First-principles data

Mg3ZnO4 (I4/mmm) | r2SCAN | volume 9 Å³/atom
monoclinic Zr<sub>9</sub>C<sub>6</sub>As<sub>4</sub> (C2/m, No. 12) | r2SCAN | volume 16 Å³/atom
trigonal CsK<sub>2</sub>Bi<sub>2</sub>ScO<sub>6</sub> (P-3, No. 147) | r2SCAN | volume 20 Å³/atom
Mg23RuW8O48 (P1) | r2SCANh | volume 10 Å³/atom
hexagonal HfTi<sub>2</sub>Nb<sub>2</sub>Sn<sub>2</sub>B<sub>8</sub> (P-6m2, No. 187) | r2SCAN | volume 12 Å³/atom
cubic CoBe<sub>4</sub>Si (F-43m, No. 216) | PBEsol | volume 8 Å³/atom
monoclinic MnIn<sub>17</sub>Ga<sub>18</sub>As<sub>35</sub>Se (Pm, No. 6) | r2SCAN+rVV10 | volume 25 Å³/atom
hexagonal CsN16Si8Ta4 (#187) | r2SCAN+rVV10 | volume 13 Å³/atom
cubic Ba<sub>2</sub>CuNbO<sub>6</sub> (Fm-3m, No. 225) | r2SCAN | volume 13 Å³/atom
Mo2ZnN (P63/mmc) | PBEsol | volume 12 Å³/atom
monoclinic ordered Ba<sub>0.5</sub>Sr<sub>1.5</sub>InO<sub>3</sub>Cl (Pm, No. 6) | r2SCAN+rVV10 | volume 18 Å³/atom
monoclinic Ag<sub>2</sub>HgGeSeS<sub>3</sub> (Cm, No. 8) | r2SCAN | volume 24 Å³/atom
trigonal Ta<sub>4</sub>C<sub>3</sub>As<sub>2</sub> (P-3m1, No. 164) | r2SCAN | volume 14 Å³/atom
Ba4Sr3LaO8 (I4/mmm) | r2SCAN+rVV10 | volume 19 Å³/atom
trigonal Nb<sub>2</sub>Ni<sub>5</sub>Si<sub>3</sub>P<sub>3</sub>S<sub>2</sub> (P3m1, No. 156) | r2SCAN | volume 14 Å³/atom
cubic NaMg<sub>6</sub>GaS<sub>8</sub> (Fm-3m, No. 225) | r2SCAN | volume 18 Å³/atom
tetragonal ZrIrPt<sub>2</sub> (P4/mmm, No. 123) | r2SCAN | volume 16 Å³/atom
cubic Ce<sub>4</sub>N<sub>3</sub> (Pm-3m, No. 221) | r2SCAN | volume 18 Å³/atom
rhombohedral MgBe<sub>12</sub>C<sub>5</sub>N<sub>2</sub> (R-3m, No. 166) | r2SCAN+rVV10 | volume 7 Å³/atom
tellurite (TeO<sub>2</sub>) | r2SCAN+D4 | volume 15 Å³/atom [experiment: volume 15.36 Å³/atom (diffraction)]
orthorhombic B<sub>4</sub>As<sub>3</sub>P (Pmn2<sub>1</sub>, No. 31) | HSE06 | volume 13 Å³/atom
rhombohedral LuTa<sub>3</sub>Re<sub>3</sub>Os (R-3m, No. 166) | r2SCAN | volume 17 Å³/atom
hexagonal PbS (P-6m2, No. 187) | rev-vdW-DF2 | volume 27 Å³/atom [experiment: PbS (Fm-3m): volume 25.86 Å³/atom (120 K, diffraction)]
orthorhombic NaBiCd<sub>4</sub>O<sub>4</sub>(BO<sub>3</sub>)<sub>2</sub> (Pnma, No. 62) | r2SCAN | volume 12 Å³/atom
ScPdB3 (Cmcm) | r2SCAN | volume 10 Å³/atom
orthorhombic RbCuS<sub>2</sub> (Cmcm, No. 63) | r2SCAN | volume 32 Å³/atom
trigonal BaP6Th5 (#164) | r2SCAN | volume 27 Å³/atom
tetragonal TiRu<sub>2</sub>Zn<sub>2</sub> (I4/mmm, No. 139) | r2SCAN | volume 14 Å³/atom
hexagonal Mg<sub>2</sub>PtAl (P6<sub>3</sub>/mmc, No. 194) | r2SCAN | volume 18 Å³/atom
rhombohedral Sc<sub>2</sub>Hf<sub>2</sub>C<sub>3</sub>N (R-3m, No. 166) | r2SCAN | volume 12 Å³/atom
Mg4Mo3O12 (Pnma) | r2SCAN+U | volume 12 Å³/atom
Nd7ThRu8O24 (Pm) | r2SCAN | volume 12 Å³/atom